Relaxed structures from a DFT study of interstitial Mn in BN (P63/mmc)

They can include metastable forms and reference structures, such as a clean host or a free molecule. Learned potentials proposed many of the starting structures, and made any amorphous part.

A periodic cell (B48MnN48, charge -3), relaxed in r2SCAN+rVV10 with forces of up to 0.20 eV/Å left:
97
Lattice="3.7508 -6.4965 6.5286 -7.5016 0 6.5286 -5.001 -8.662 0" pbc="T T T"
B -3.786 -9.382 1.495
B -5.016 -7.248 1.515
N -4.997 -5.768 1.509
N -3.732 -7.929 1.631
B -2.501 -7.216 1.604
N -2.489 -5.764 1.616
B -3.754 -5.057 1.594
B -1.244 -5.033 1.658
N -3.755 -3.616 1.693
B 0.002 -2.855 1.713
N -1.248 -3.599 1.757
B -2.516 -2.887 1.843
N -6.24 -7.941 1.922
N 0.006 -1.433 1.919
B -1.306 -0.754 1.865
N -2.562 -1.481 2.07
N -2.501 -11.541 4.822
B -8.755 -7.938 4.833
B -6.267 -3.615 4.839
N -5.005 -2.888 4.834
B -5.007 -1.428 4.764
B -3.761 -12.275 4.853
N -5.016 -11.543 4.903
B -7.51 -10.107 4.902
B -5.007 -10.106 4.903
B -2.493 -10.106 4.891
N -8.747 -9.379 4.862
N -6.258 -9.387 4.941
N -3.753 -9.385 4.917
B -6.255 -7.947 4.888
B -3.747 -7.946 4.903
N -7.5 -7.222 4.88
N -5.001 -7.228 4.9
N -2.498 -7.219 4.932
B -7.505 -5.78 4.865
B -5.008 -5.787 4.876
B -2.507 -5.776 4.919
N -6.251 -5.069 4.855
N -3.76 -5.057 4.892
N -1.264 -5.051 4.925
N 1.232 -5.029 4.873
B -3.768 -3.608 4.887
B -1.26 -3.61 4.917
N -2.512 -2.891 4.93
N -1.245 -9.378 4.957
B -1.225 -7.927 4.992
B 0.009 -5.764 4.954
N 0.008 -7.203 5.072
B 1.324 -7.896 5.182
Mn 3.139 -6.858 6.625
N -9.985 -10.098 8.013
N -6.232 -12.268 8.11
N -3.735 -12.277 8.108
B -4.977 -11.551 8.11
B -7.481 -11.539 8.089
B -2.482 -11.55 8.085
N -7.482 -10.094 8.09
N -4.984 -10.102 8.117
N -2.496 -10.101 8.123
B -8.748 -9.377 8.071
B -6.232 -9.373 8.126
B -3.737 -9.372 8.14
N -8.733 -7.929 8.116
N -6.236 -7.929 8.14
N -3.742 -7.928 8.141
B -7.489 -7.204 8.144
N -7.487 -5.758 8.149
N -4.985 -5.758 8.119
N -2.486 -5.766 8.136
B -6.237 -5.029 8.135
B -3.733 -5.037 8.13
N -6.242 -3.589 8.107
N -3.731 -3.595 8.075
B -4.988 -2.865 8.062
B -3.723 -13.734 8.23
B -1.245 -9.383 8.186
N -1.254 -7.942 8.214
B -4.988 -7.202 8.156
B -2.491 -7.211 8.178
B -1.226 -5.056 8.162
N 0.009 -5.782 8.261
B -0.003 -7.235 8.359
N -8.724 -13.676 11.124
N -2.463 -7.205 11.142
B -7.496 -14.428 11.177
N -6.238 -13.703 11.277
B -8.738 -12.267 11.255
B -6.247 -12.265 11.338
N -7.488 -11.528 11.327
N -4.979 -7.199 11.275
N -4.996 -11.552 11.394
N -3.741 -9.407 11.386
B -7.474 -10.087 11.469
B -4.988 -10.098 11.45
N -6.234 -9.38 11.575
B -3.717 -7.92 11.556
B -4.964 -5.748 11.555

A periodic cell (B48MnN48, charge -3, net moment 2 μB), relaxed in r2SCAN+rVV10 with forces of up to 0.24 eV/Å left:
97
Lattice="3.7508 -6.4965 6.5286 -7.5016 0 6.5286 -5.001 -8.662 0" pbc="T T T"
B -3.823 -9.359 1.453
N -4.994 -5.764 1.604
B -3.745 -5.056 1.634
B -5 -7.241 1.663
B -2.502 -7.219 1.71
N -2.487 -5.763 1.665
B -1.245 -5.041 1.679
N -3.75 -3.607 1.653
N -3.719 -7.912 1.831
N -1.246 -3.608 1.782
B -2.502 -2.891 1.796
B 0.006 -2.864 1.805
N -2.533 -1.463 1.945
N -6.253 -7.93 2.042
N 0.006 -1.459 2.067
B -1.266 -0.737 2.082
B -5.007 -1.419 4.712
N -8.742 -9.374 4.834
B -8.748 -7.932 4.829
B -6.262 -3.606 4.833
N -5.002 -2.88 4.824
B -3.755 -12.28 4.914
N -2.498 -11.548 4.859
B -7.508 -10.098 4.931
B -2.499 -10.113 4.9
N -1.252 -9.381 4.883
B -3.752 -7.943 4.94
B -1.245 -7.934 4.918
N -7.497 -7.214 4.924
N -0.01 -7.21 4.904
B -7.498 -5.772 4.876
B -5.002 -5.779 4.898
B -2.505 -5.774 4.929
B 0.012 -5.76 4.922
N -6.245 -5.061 4.864
N -3.755 -5.048 4.9
N -1.261 -5.047 4.931
N 1.238 -5.035 4.933
B -3.765 -3.598 4.889
B -1.256 -3.605 4.948
N -2.507 -2.882 4.932
N -5.011 -11.544 4.968
B -5.002 -10.104 4.957
N -6.255 -9.383 5.005
N -3.751 -9.384 4.961
B -6.253 -7.939 4.953
N -5.002 -7.22 4.952
N -2.504 -7.217 4.952
Mn 3.164 -6.895 6.743
N -9.998 -10.1 8.012
N -6.237 -12.269 8.111
B -4.982 -11.551 8.127
B -7.489 -11.54 8.08
B -2.482 -11.549 8.138
N -7.49 -10.098 8.086
N -4.986 -10.104 8.118
N -2.493 -10.1 8.12
B -8.764 -9.381 8.073
B -6.239 -9.377 8.103
B -3.739 -9.374 8.13
B -1.243 -9.38 8.143
N -8.732 -7.934 8.13
N -6.237 -7.934 8.1
N -3.74 -7.932 8.104
N -1.245 -7.938 8.134
B -7.493 -7.211 8.127
B -4.988 -7.208 8.12
B -2.491 -7.211 8.122
N -4.99 -5.765 8.09
N -2.488 -5.766 8.08
B -1.233 -5.054 8.143
B -6.24 -5.033 8.129
B -3.741 -5.041 8.096
N -6.245 -3.595 8.136
N -3.735 -3.599 8.057
B -4.994 -2.862 8.066
N -3.736 -12.272 8.17
N -7.488 -5.764 8.156
B -3.73 -13.721 8.318
B 0 -7.224 8.289
N 0.009 -5.775 8.258
B -7.485 -14.426 11.101
N -8.719 -13.687 11.099
N -2.458 -7.199 11.059
N -6.228 -13.699 11.234
B -8.738 -12.283 11.24
N -5.019 -7.226 11.248
B -6.245 -12.263 11.297
N -7.492 -11.536 11.286
B -6.234 -7.925 11.342
N -4.992 -11.55 11.358
B -7.489 -10.099 11.365
B -4.981 -10.096 11.358
N -6.248 -9.386 11.373
N -3.741 -9.402 11.361
B -3.71 -7.901 11.578
B -4.939 -5.771 11.611

A periodic cell (B48MnN48, charge -2, net moment 1 μB), relaxed in r2SCAN+rVV10 with forces of up to 0.18 eV/Å left:
97
Lattice="3.7508 -6.4965 6.5286 -7.5016 0 6.5286 -5.001 -8.662 0" pbc="T T T"
B -3.783 -9.387 1.548
B -2.501 -7.218 1.603
N -4.995 -5.76 1.58
N -2.491 -5.769 1.61
B -3.747 -5.05 1.602
B -1.244 -5.04 1.65
N -3.741 -7.928 1.671
B -5.008 -7.222 1.659
N -3.748 -3.605 1.652
N -1.247 -3.605 1.754
B -2.503 -2.884 1.789
B 0.004 -2.865 1.757
N -6.241 -7.925 2.014
N -2.529 -1.46 1.963
N 0.015 -1.443 2.014
B -1.264 -0.729 2.06
N -2.498 -11.544 4.849
N -8.741 -9.376 4.842
B -8.747 -7.935 4.826
B -6.257 -3.61 4.84
N -4.999 -2.883 4.838
B -5.003 -1.425 4.768
B -3.756 -12.273 4.887
N -5.009 -11.541 4.925
B -7.503 -10.099 4.916
B -5.002 -10.103 4.934
B -2.499 -10.109 4.88
N -3.749 -9.381 4.931
N -1.249 -9.379 4.873
B -6.251 -7.938 4.926
B -3.749 -7.942 4.917
B -1.245 -7.935 4.902
N -7.497 -7.215 4.895
N -4.998 -7.22 4.929
N -2.501 -7.215 4.909
N -0.002 -7.21 4.913
B -7.497 -5.773 4.864
B -5 -5.778 4.89
B -2.502 -5.771 4.905
B 0.009 -5.757 4.909
N -6.244 -5.061 4.858
N -3.752 -5.049 4.892
N -1.258 -5.046 4.909
N 1.234 -5.031 4.908
B -3.759 -3.601 4.886
B -1.254 -3.604 4.922
N -2.504 -2.883 4.921
N -6.251 -9.38 4.973
Mn 3.136 -6.896 6.734
N -9.992 -10.106 8.041
N -6.236 -12.268 8.117
B -7.489 -11.545 8.093
B -4.983 -11.55 8.125
B -2.485 -11.544 8.127
N -7.489 -10.101 8.086
N -4.988 -10.103 8.118
N -2.493 -10.097 8.126
B -8.754 -9.384 8.07
B -6.239 -9.379 8.112
B -3.739 -9.374 8.137
N -8.741 -7.935 8.098
N -6.24 -7.935 8.125
N -3.743 -7.932 8.129
B -7.494 -7.212 8.121
B -4.991 -7.207 8.139
N -7.493 -5.767 8.141
N -4.993 -5.765 8.117
N -2.489 -5.767 8.127
B -6.244 -5.037 8.136
B -3.74 -5.045 8.125
N -6.247 -3.596 8.133
N -3.737 -3.603 8.087
B -4.992 -2.874 8.085
N -3.736 -12.271 8.153
B -1.243 -9.377 8.161
N -1.246 -7.935 8.174
B -2.492 -7.211 8.156
B -1.233 -5.053 8.162
B -3.728 -13.719 8.287
B 0.003 -7.222 8.31
N 0.011 -5.773 8.263
B -7.49 -14.428 11.19
N -8.726 -13.69 11.2
N -2.466 -7.203 11.176
N -6.233 -13.702 11.258
B -8.741 -12.276 11.282
B -6.245 -12.264 11.307
N -7.492 -11.535 11.297
N -4.999 -7.215 11.332
N -4.994 -11.551 11.357
B -7.491 -10.098 11.371
B -4.98 -10.101 11.376
N -6.243 -9.381 11.401
N -3.74 -9.406 11.376
B -6.24 -7.93 11.403
B -3.716 -7.93 11.589
B -4.973 -5.757 11.609

A periodic cell (B48MnN48, charge -2, net moment 3 μB), relaxed in r2SCAN+rVV10 with forces of up to 0.19 eV/Å left:
97
Lattice="3.7508 -6.4965 6.5286 -7.5016 0 6.5286 -5.001 -8.662 0" pbc="T T T"
Mn -0.04 -0.033 0.042
B -3.744 -9.324 1.611
B -4.945 -7.25 1.597
N -3.758 -3.61 1.648
N -4.997 -5.766 1.664
B -3.759 -5.059 1.692
B -1.258 -5.051 1.679
N -1.256 -3.606 1.687
B -2.513 -2.888 1.701
B -0.005 -2.875 1.712
N -2.497 -5.769 1.754
N -2.529 -1.455 1.765
N -6.261 -7.951 1.864
B -2.504 -7.222 1.902
N -0.012 -1.445 1.855
B -1.274 -0.734 1.878
N -3.707 -7.918 2.147
B -3.757 -12.261 4.826
N -2.509 -11.539 4.813
N 1.232 -5.039 4.754
B -6.249 -3.617 4.804
N -4.999 -2.894 4.801
B -5.015 -1.441 4.757
N -5.007 -11.542 4.915
B -7.513 -10.097 4.931
B -5.002 -10.098 4.939
B -2.504 -10.103 4.891
N -8.76 -9.384 4.897
N -1.248 -9.381 4.904
B -8.765 -7.929 4.919
B -6.249 -7.936 4.949
B -3.746 -7.939 4.902
B -1.246 -7.938 4.93
N -7.497 -7.217 4.935
N 0.007 -7.213 4.89
B -7.498 -5.778 4.903
B -4.998 -5.781 4.915
B -2.499 -5.775 4.946
B -0.001 -5.767 4.86
N -6.245 -5.057 4.889
N -3.748 -5.052 4.917
N -1.252 -5.047 4.923
B -3.754 -3.609 4.882
B -1.254 -3.603 4.917
N -2.504 -2.884 4.915
N -6.254 -9.382 4.969
N -3.751 -9.383 4.95
N -4.998 -7.218 4.96
N -2.491 -7.214 4.971
N -6.247 -12.274 8.131
B -4.992 -11.558 8.138
B -7.498 -11.548 8.123
N -4.998 -10.11 8.118
N -2.504 -10.107 8.125
B -6.248 -9.384 8.13
B -3.749 -9.384 8.105
B -1.254 -9.386 8.133
N -6.249 -7.939 8.116
N -3.757 -7.94 8.085
N -1.261 -7.943 8.118
B -5.004 -7.212 8.087
B -2.506 -7.215 8.113
N -5.005 -5.768 8.082
N -2.504 -5.773 8.091
B -1.252 -5.057 8.148
B -6.255 -5.04 8.117
B -3.751 -5.047 8.108
N -6.252 -3.597 8.138
N -3.747 -3.604 8.098
B -4.995 -2.865 8.141
N -3.746 -12.28 8.168
B -2.483 -11.559 8.164
N -9.984 -10.103 8.189
N -7.492 -10.105 8.154
B -8.751 -9.384 8.213
B -7.505 -7.216 8.176
B -0.013 -7.224 8.207
N -7.5 -5.768 8.164
N -0.006 -5.779 8.206
B -3.745 -13.728 8.258
N -8.738 -7.937 8.278
N -8.767 -13.692 11.098
N -2.496 -7.236 11.119
B -3.727 -7.957 11.174
N -4.997 -7.214 11.215
B -5.002 -5.74 11.187
B -8.76 -12.277 11.268
B -4.998 -10.115 11.342
N -3.75 -9.403 11.255
B -6.245 -7.938 11.347
B -6.252 -12.286 11.412
N -4.996 -11.551 11.403
N -7.506 -11.548 11.382
B -7.501 -10.112 11.407
N -6.248 -9.382 11.377
N -6.238 -13.704 11.457
B -7.533 -14.445 11.63

A periodic cell (B48MnN48, charge -1, net moment 2 μB), relaxed in r2SCAN+rVV10 with forces of up to 0.14 eV/Å left:
97
Lattice="3.7508 -6.4965 6.5286 -7.5016 0 6.5286 -5.001 -8.662 0" pbc="T T T"
N -2.502 -5.771 1.642
B -1.252 -5.049 1.627
N -3.756 -3.605 1.642
N -1.254 -3.607 1.647
B -3.74 -9.389 1.689
B -5.001 -7.206 1.693
B -2.502 -7.216 1.675
N -5.003 -5.754 1.686
B -3.757 -5.047 1.655
B -2.507 -2.883 1.657
B 0 -2.885 1.682
N -2.517 -1.45 1.687
B -1.258 -0.726 1.694
N -6.254 -7.937 1.809
N -3.745 -7.937 1.8
N 0.001 -1.45 1.808
N 1.229 -5.041 4.844
B -5.006 -1.44 4.838
B -3.759 -12.27 4.879
N -5.008 -11.545 4.907
N -2.504 -11.548 4.887
B -7.504 -10.099 4.907
B -5.006 -10.104 4.917
B -2.502 -10.107 4.913
N -8.753 -9.382 4.882
N -6.252 -9.379 4.928
N -3.753 -9.385 4.933
N -1.251 -9.381 4.914
B -8.75 -7.935 4.873
B -6.249 -7.937 4.911
B -3.748 -7.943 4.923
B -1.25 -7.937 4.913
N -7.497 -7.218 4.9
N -4.995 -7.22 4.928
N -2.501 -7.214 4.923
N -0.001 -7.216 4.89
B -7.5 -5.776 4.895
B -5.003 -5.778 4.912
B -2.502 -5.771 4.912
B -0.006 -5.768 4.879
N -6.249 -5.057 4.9
N -3.754 -5.054 4.909
N -1.257 -5.046 4.9
B -6.254 -3.613 4.87
B -3.756 -3.609 4.898
B -1.258 -3.602 4.905
N -5.002 -2.887 4.874
N -2.508 -2.882 4.909
Mn 3.75 -6.495 6.527
N -6.245 -12.275 8.145
B -7.495 -11.554 8.148
N -4.999 -10.103 8.145
B -6.25 -9.386 8.142
B -3.749 -9.378 8.142
N -6.252 -7.943 8.131
N -3.758 -7.936 8.126
B -7.503 -7.219 8.141
B -5.005 -7.213 8.131
B -2.504 -7.22 8.142
N -7.502 -5.775 8.14
N -5 -5.771 8.12
N -2.501 -5.778 8.125
B -3.747 -5.053 8.136
B -1.249 -5.057 8.147
B -6.251 -5.05 8.141
N -3.745 -3.611 8.146
B -3.747 -13.716 8.216
N -3.751 -12.27 8.18
B -4.997 -11.548 8.155
B -2.498 -11.543 8.184
N -9.982 -10.116 8.21
N -7.496 -10.11 8.153
N -2.504 -10.1 8.154
B -8.748 -9.388 8.175
B -1.253 -9.38 8.159
N -8.751 -7.941 8.164
N -1.256 -7.938 8.154
B -0.003 -7.221 8.181
N 0 -5.775 8.172
N -6.248 -3.609 8.167
B -4.994 -2.887 8.175
N -8.754 -13.707 11.246
N -2.498 -7.22 11.245
N -5.008 -7.219 11.254
B -7.495 -14.43 11.36
N -6.236 -13.706 11.367
B -8.753 -12.271 11.372
B -6.245 -12.274 11.396
N -4.997 -11.551 11.411
N -7.499 -11.549 11.406
B -7.501 -10.107 11.426
B -4.996 -10.109 11.399
N -6.251 -9.386 11.411
N -3.75 -9.402 11.368
B -3.752 -7.95 11.361
B -6.25 -7.94 11.379
B -5.012 -5.767 11.365

A periodic cell (B48MnN48, net moment 3 μB), relaxed in HSE06:
97
Lattice="3.7508 -6.4965 6.5286 -7.5016 0 6.5286 -5.001 -8.662 0" pbc="T T T"
B -1.25 -5.052 1.635
N -3.754 -3.606 1.642
B -3.732 -9.392 1.721
B -5.001 -7.198 1.722
B -2.49 -7.212 1.682
N -5.002 -5.756 1.684
N -2.501 -5.772 1.65
B -3.753 -5.046 1.658
N -1.251 -3.609 1.653
B -2.506 -2.888 1.66
B 0.001 -2.896 1.686
N -2.515 -1.451 1.686
B -1.266 -0.73 1.724
N -6.258 -7.935 1.77
N -3.743 -7.935 1.766
N 0.001 -1.45 1.77
N 1.233 -5.042 4.844
B -4.993 -1.448 4.838
B -3.76 -12.266 4.877
N -5.006 -11.543 4.905
N -2.504 -11.547 4.881
B -7.503 -10.104 4.904
B -5.003 -10.102 4.918
B -2.503 -10.104 4.907
N -8.751 -9.381 4.878
N -6.253 -9.382 4.92
N -3.751 -9.382 4.923
N -1.251 -9.383 4.907
B -8.747 -7.935 4.873
B -6.25 -7.939 4.915
B -3.751 -7.939 4.923
B -1.253 -7.94 4.907
N -7.497 -7.217 4.901
N -5 -7.218 4.922
N -2.501 -7.217 4.919
N -0.004 -7.215 4.882
B -7.5 -5.775 4.895
B -5 -5.776 4.911
B -2.504 -5.774 4.912
B -0.009 -5.769 4.876
N -6.249 -5.056 4.898
N -3.752 -5.051 4.91
N -1.257 -5.05 4.902
B -6.252 -3.616 4.87
B -3.752 -3.608 4.898
B -1.254 -3.606 4.906
N -5.002 -2.888 4.873
N -2.502 -2.885 4.907
Mn 3.75 -6.495 6.527
N -6.251 -12.272 8.147
B -7.499 -11.55 8.148
N -5.001 -10.106 8.144
B -6.249 -9.383 8.141
B -3.753 -9.381 8.143
N -6.252 -7.939 8.135
N -3.753 -7.939 8.132
B -7.5 -7.217 8.147
B -5.001 -7.217 8.13
B -2.503 -7.217 8.138
N -7.501 -5.774 8.147
N -5.002 -5.775 8.13
N -2.5 -5.774 8.133
B -6.25 -5.052 8.146
B -3.75 -5.055 8.136
B -1.25 -5.053 8.15
N -3.747 -3.613 8.148
B -3.76 -13.709 8.216
N -3.751 -12.268 8.181
B -5.001 -11.548 8.155
B -2.501 -11.541 8.184
N -9.985 -10.114 8.209
N -7.496 -10.107 8.152
N -2.504 -10.1 8.155
B -8.744 -9.388 8.178
B -1.253 -9.382 8.159
N -8.749 -7.941 8.172
N -1.255 -7.939 8.153
B -0.006 -7.221 8.181
N -0.001 -5.775 8.175
N -6.249 -3.609 8.173
B -4.993 -2.89 8.177
B -7.487 -14.426 11.33
N -8.754 -13.706 11.283
B -3.752 -7.959 11.332
N -5.01 -7.221 11.288
N -2.495 -7.222 11.284
B -5.02 -5.764 11.332
N -6.238 -13.706 11.368
B -8.754 -12.26 11.368
B -6.247 -12.269 11.394
N -4.999 -11.55 11.412
N -7.502 -11.548 11.401
B -7.503 -10.105 11.419
B -5 -10.111 11.395
N -6.252 -9.385 11.403
N -3.751 -9.4 11.37
B -6.263 -7.944 11.372

A periodic cell (B48MnN48, charge -1, net moment 2 μB), relaxed in HSE06 with forces of up to 0.11 eV/Å left:
97
Lattice="3.7508 -6.4965 6.5286 -7.5016 0 6.5286 -5.001 -8.662 0" pbc="T T T"
B -3.743 -9.407 1.643
N -3.741 -7.964 1.65
B -2.489 -7.242 1.643
N -2.492 -5.797 1.642
B -1.241 -5.075 1.643
B 0.008 -2.909 1.65
N -6.238 -7.96 1.747
B -4.988 -7.241 1.678
N -4.991 -5.798 1.657
B -3.74 -5.077 1.675
N -3.742 -3.635 1.741
N -1.243 -3.629 1.66
B -2.491 -2.914 1.748
N 0.005 -1.465 1.663
B -1.239 -0.742 1.75
N -2.495 -1.466 1.882
N 0.014 -7.222 4.597
N -2.478 -11.558 4.846
B -2.47 -10.114 4.845
N -1.231 -9.412 4.813
N -2.507 -7.211 4.837
B -2.494 -5.773 4.848
N -1.257 -5.044 4.845
N 1.289 -5.047 4.824
B -3.726 -12.287 4.852
N -4.983 -11.555 4.894
B -4.976 -10.115 4.91
N -6.233 -9.39 4.942
N -3.732 -9.39 4.882
B -6.233 -7.947 4.933
B -3.731 -7.938 4.873
B -1.22 -7.938 4.918
N -7.484 -7.226 4.943
N -4.991 -7.22 4.902
B -7.487 -5.782 4.918
B -4.992 -5.776 4.903
B 0.018 -5.796 4.94
N -6.241 -5.054 4.915
N -3.75 -5.049 4.887
B -6.245 -3.608 4.921
B -3.74 -3.611 4.924
B -1.238 -3.622 4.891
N -4.989 -2.889 4.944
N -2.49 -2.887 4.931
B -7.482 -10.112 4.961
N -8.733 -9.389 4.982
B -8.733 -7.946 4.959
B -4.986 -1.447 4.957
Mn 0.044 -7.23 6.566
N -7.491 -10.131 8.146
N -4.99 -10.131 8.146
N -8.743 -7.964 8.15
N -6.241 -7.964 8.142
N -7.494 -5.796 8.145
N -6.24 -12.296 8.184
N -3.741 -12.297 8.186
B -7.493 -11.574 8.161
B -4.99 -11.573 8.171
B -2.489 -11.573 8.176
N -9.994 -10.128 8.15
N -2.49 -10.129 8.184
B -8.741 -9.406 8.156
B -6.241 -9.405 8.152
B -3.741 -9.407 8.169
N -3.74 -7.964 8.18
B -7.492 -7.241 8.161
B -4.993 -7.241 8.165
N -4.992 -5.797 8.159
B -6.244 -5.077 8.158
B -3.744 -5.075 8.191
N -6.245 -3.632 8.151
N -3.744 -3.631 8.161
B -4.995 -2.909 8.154
B -3.739 -13.737 8.274
B -1.242 -9.411 8.273
B -2.496 -7.242 8.272
N -2.495 -5.798 8.264
B -1.245 -5.073 8.272
N -1.242 -7.964 8.408
N 0.008 -5.798 8.409
B 0.006 -7.241 8.601
B -7.482 -10.121 11.341
N -6.233 -9.415 11.341
B -7.481 -14.441 11.434
N -8.72 -13.718 11.386
B -8.731 -12.279 11.377
B -6.232 -12.28 11.417
N -7.478 -11.568 11.372
N -4.981 -11.562 11.417
B -4.996 -10.113 11.39
N -3.737 -9.389 11.425
B -3.738 -7.936 11.409
N -4.96 -7.213 11.356
B -4.975 -5.777 11.355
N -6.228 -13.723 11.459
B -6.247 -7.939 11.467
N -2.476 -7.221 11.451

A periodic cell (B48MnN48, charge +3, net moment 2 μB), relaxed in HSE06 with forces of up to 0.12 eV/Å left:
97
Lattice="3.7508 -6.4965 6.5286 -7.5016 0 6.5286 -5.001 -8.662 0" pbc="T T T"
N -3.774 -7.951 1.55
N -6.231 -7.95 1.549
B -2.468 -7.203 1.566
N -2.501 -5.778 1.6
B -1.242 -5.058 1.599
N -1.247 -3.608 1.607
B 0.003 -2.922 1.585
N 0 -1.421 1.576
B -3.706 -9.412 1.74
N -5 -5.761 1.734
B -3.74 -5.041 1.675
N -3.747 -3.609 1.67
B -2.503 -2.898 1.67
N -2.511 -1.448 1.715
B -1.293 -0.748 1.742
B -5.002 -7.162 1.758
B -7.501 -5.775 4.85
N 1.238 -5.044 4.818
B -3.759 -12.255 4.869
N -5.001 -11.546 4.877
N -2.5 -11.547 4.92
B -7.495 -10.111 4.907
B -5.002 -10.104 4.888
B -2.503 -10.095 4.914
N -8.754 -9.385 4.928
N -6.251 -9.381 4.867
N -3.752 -9.381 4.874
N -1.251 -9.383 4.932
B -8.737 -7.942 4.865
B -6.25 -7.939 4.875
B -3.749 -7.937 4.888
B -1.26 -7.94 4.924
N -7.502 -7.217 4.856
N -5.001 -7.219 4.855
N -2.5 -7.217 4.895
N 0 -7.216 4.936
B -5 -5.775 4.878
B -2.505 -5.773 4.9
B -0.019 -5.772 4.879
N -6.252 -5.053 4.861
N -3.753 -5.053 4.898
N -1.254 -5.052 4.889
B -6.242 -3.623 4.853
B -3.742 -3.615 4.914
B -1.252 -3.609 4.891
N -5.002 -2.887 4.924
N -2.5 -2.887 4.91
B -4.97 -1.465 4.958
Mn 3.75 -6.495 6.527
B -3.783 -13.691 8.095
N -6.253 -12.269 8.144
N -3.75 -12.269 8.13
B -5.01 -11.542 8.14
N -8.754 -7.941 8.117
B -7.494 -7.217 8.13
N -7.502 -5.775 8.122
N 0.002 -5.773 8.126
B -6.25 -5.061 8.14
B -1.257 -5.045 8.146
N -6.252 -3.609 8.133
B -7.502 -11.547 8.162
B -2.511 -11.532 8.201
N -9.991 -10.112 8.235
N -7.499 -10.104 8.164
N -5.001 -10.104 8.156
N -2.501 -10.102 8.193
B -8.734 -9.385 8.174
B -6.248 -9.382 8.154
B -3.754 -9.381 8.176
B -1.251 -9.382 8.204
N -6.253 -7.938 8.159
N -3.751 -7.938 8.199
N -1.252 -7.939 8.198
B -5.003 -7.22 8.166
B -2.502 -7.216 8.179
B -0.016 -7.215 8.189
N -5.001 -5.776 8.18
N -2.501 -5.774 8.187
B -3.751 -5.054 8.166
N -3.751 -3.612 8.176
B -4.992 -2.902 8.184
B -7.46 -14.408 11.312
N -6.242 -13.708 11.338
N -3.753 -9.395 11.32
B -3.751 -7.994 11.295
B -5.047 -5.744 11.313
B -6.25 -12.258 11.384
N -7.506 -11.549 11.447
N -5.005 -11.548 11.384
B -5.014 -10.116 11.378
N -8.753 -13.736 11.477
B -8.756 -12.235 11.469
B -7.51 -10.099 11.455
N -6.252 -9.378 11.454
B -6.285 -7.953 11.487
N -4.979 -7.206 11.504
N -2.522 -7.207 11.505

A periodic cell (B48MnN48, charge +3, net moment 4 μB), relaxed in HSE06 with forces of up to 0.11 eV/Å left:
97
Lattice="3.7508 -6.4965 6.5286 -7.5016 0 6.5286 -5.001 -8.662 0" pbc="T T T"
B -2.478 -7.204 1.728
N -2.499 -5.773 1.693
B -1.246 -5.051 1.656
B -3.743 -5.045 1.724
N -3.75 -3.608 1.683
N -1.247 -3.606 1.687
B -2.502 -2.896 1.721
B 0.002 -2.907 1.716
N -6.247 -7.941 1.789
N -3.753 -7.94 1.807
N -5.002 -5.763 1.789
N -2.51 -1.447 1.786
N 0.003 -1.435 1.797
B -3.711 -9.4 1.904
B -4.999 -7.176 1.907
B -1.285 -0.74 1.902
N 1.237 -5.046 4.747
B -3.758 -12.26 4.838
B -8.743 -7.939 4.833
B -0.015 -5.776 4.832
B -6.244 -3.616 4.827
B -4.98 -1.456 4.822
N -5.002 -11.545 4.902
N -2.501 -11.549 4.866
B -7.499 -10.105 4.916
B -5.001 -10.103 4.932
B -2.5 -10.103 4.911
N -8.753 -9.382 4.87
N -6.25 -9.379 4.921
N -3.749 -9.382 4.923
N -1.251 -9.383 4.91
B -6.253 -7.934 4.928
B -3.75 -7.938 4.943
B -1.255 -7.941 4.91
N -7.502 -7.215 4.888
N -5 -7.217 4.93
N -2.501 -7.218 4.934
N -0.001 -7.218 4.855
B -7.502 -5.771 4.87
B -5.001 -5.772 4.924
B -2.502 -5.774 4.929
N -6.25 -5.051 4.889
N -3.751 -5.053 4.932
N -1.252 -5.049 4.9
B -3.746 -3.612 4.913
B -1.253 -3.606 4.912
N -4.999 -2.887 4.867
N -2.502 -2.883 4.926
Mn 3.75 -6.495 6.527
N -6.251 -12.274 8.128
B -7.5 -11.551 8.141
B -5.007 -11.544 8.14
N -5.002 -10.103 8.122
B -6.251 -9.383 8.125
B -3.751 -9.384 8.13
N -6.251 -7.939 8.12
N -3.753 -7.939 8.124
B -7.497 -7.215 8.144
B -5.003 -7.218 8.111
B -2.5 -7.222 8.126
N -7.502 -5.773 8.143
N -5.003 -5.774 8.13
N -2.502 -5.778 8.132
B -6.253 -5.053 8.143
B -3.752 -5.054 8.122
B -1.254 -5.052 8.138
B -3.773 -13.7 8.232
N -3.754 -12.269 8.187
B -2.508 -11.54 8.226
N -7.5 -10.108 8.154
N -2.502 -10.105 8.165
B -8.738 -9.381 8.221
B -1.251 -9.386 8.183
N -8.752 -7.939 8.198
N -1.251 -7.942 8.166
B -0.01 -7.217 8.221
N 0 -5.775 8.184
N -6.252 -3.607 8.188
N -3.751 -3.612 8.151
B -4.995 -2.896 8.216
N -9.99 -10.111 8.307
B -3.753 -7.981 11.147
B -5.042 -5.756 11.149
B -7.467 -14.416 11.152
N -4.999 -7.216 11.246
N -8.756 -13.722 11.257
N -6.243 -13.709 11.268
B -6.25 -12.26 11.333
B -8.755 -12.25 11.338
B -5.01 -10.112 11.329
N -3.751 -9.394 11.265
B -6.274 -7.953 11.326
N -2.506 -7.215 11.264
N -7.506 -11.55 11.366
N -5.003 -11.548 11.37
B -7.507 -10.105 11.398
N -6.254 -9.383 11.361
